Computed values

Task: estimate the r²SCAN+U result for orthorhombic vanadium oxydifluoride [Pna21].
Answer: cell volume per atom 13 Å3/atom

Experimentally, Sr(IO3)2 (P-1) has a volume of 16.06 Å³/atom (296 K, diffraction).
Q: What does PBE give for monoclinic strontium iodate [P21]?
A: The cell volume per atom is 21 Å3/atom.